Computed values

- WRuP2Br2 [P-6m2]: PBE calculated VBM–CBM gap 0.00 eV
- B4 ZnO, +1.6% [1-100] uniaxial strain: HSE06@PBE calculated VBM–CBM gap 2.43 eV [expt.: unstrained ZnO (P63mc): band gap 3.2 eV (300 K)]
- ordered Ga1.5Al0.5O3 [R3]: PBEsol calculated VBM–CBM gap 3.29 eV [expt.: Ga1.5Al0.5O3 (alloy, monoclinic beta, C2/m): band gap 5.15 eV (film, XPS energy loss onset)]
- ordered Ga0.5Al0.5Te, 2D slab, under an in-plane biaxial strain of -1.6%: PBE0@PBE calculated VBM–CBM gap 3.02 eV